{"formula": "Cd6ZnS7", "sg": "F222", "case": "Ga substituting for Cd (site 1 of 3), 1 in 12", "xc": "HSE", "computed largest spacing between adjacent energy levels near the Fermi level [eV]": 1.723, "computed gap between the highest occupied and lowest unoccupied levels [eV]": 0.000}
{"formula": "monoclinic LaTaO4", "sg": "P21/c", "case": "C substituting for O (site 3 of 4), 6.25% C", "xc": "vdW-DF-cx", "remark": "doubtful", "computed largest spacing between adjacent energy levels near the Fermi level [eV]": 1.041}
{"formula": "Mg3O8Sn5", "sg": "#6", "xc": "r2SCAN+rVV10", "computed largest spacing between adjacent energy levels near the Fermi level [eV]": 0.821, "computed gap between the highest occupied and lowest unoccupied levels [eV]": 0.821}
{"formula": "CrCs2F6Na", "sg": "#225", "case": "neutral Cr vacancy, simulation box of 40 atoms", "xc": "revPBE0", "remark": "doubtful", "computed largest spacing between adjacent energy levels near the Fermi level [eV]": 2.490}
{"formula": "magnesium tetraboride", "sg": "#62", "case": "Co substitutional on B (4-fold site), on 1 of 32 sublattice sites", "xc": "M08-HX", "computed largest spacing between adjacent energy levels near the Fermi level [eV]": 2.482, "computed gap between the highest occupied and lowest unoccupied levels [eV]": 2.482}
{"formula": "Al7As4InP4", "sg": "#6", "case": "neutral Al self-interstitial, simulation box of 32 atoms", "xc": "PBEsol+D3(BJ)", "computed largest spacing between adjacent energy levels near the Fermi level [eV]": 0.225, "computed gap between the highest occupied and lowest unoccupied levels [eV]": 0.000}
{"formula": "wurtzite ZnO", "sg": "P63mc", "case": "Au substituting for Zn, 1 in 18", "xc": "LDA", "computed largest spacing between adjacent energy levels near the Fermi level [eV]": 0.617, "computed gap between the highest occupied and lowest unoccupied levels [eV]": 0.000, "experiment": "undoped ZnO (wurtzite, P63mc): band gap = 3.2 eV"}
{"formula": "wurtzite zinc telluride", "case": "Ag substitutional on Zn, on 1 of 18 sublattice sites", "xc": "GGA-PBEsol", "computed largest spacing between adjacent energy levels near the Fermi level [eV]": 1.158, "computed gap between the highest occupied and lowest unoccupied levels [eV]": 0.000, "experiment": "ZnTe (P63mc): band gap = 2.3 eV (nanostructure, micro-photoluminescence of single nanowires at room temperature)"}
{"formula": "F5Fr2OV", "sg": "#107", "case": "S substitutional on O, on 1 of 4 sublattice sites", "xc": "HSE06+SOC", "computed largest spacing between adjacent energy levels near the Fermi level [eV]": 3.030, "computed gap between the highest occupied and lowest unoccupied levels [eV]": 3.030}
{"formula": "BBe2F2H4NO3", "sg": "#146", "xc": "HSE06+D3(BJ)", "computed largest spacing between adjacent energy levels near the Fermi level [eV]": 8.038, "computed gap between the highest occupied and lowest unoccupied levels [eV]": 8.038, "experiment": "BBe2F2H4NO3 (R32): optical gap = 8.12 eV (UV absorption edge)"}
{"formula": "BiCaNa3Sb2Sr2", "sg": "#38", "xc": "HSE", "computed largest spacing between adjacent energy levels near the Fermi level [eV]": 1.204, "computed gap between the highest occupied and lowest unoccupied levels [eV]": 1.204}
{"formula": "kesterite Cu2GeTe4Zn", "case": "Cd substitutional on Zn, on 1 of 4 sublattice sites", "xc": "PBE0-1/3+SOC", "remark": "doubtful", "computed largest spacing between adjacent energy levels near the Fermi level [eV]": 1.629}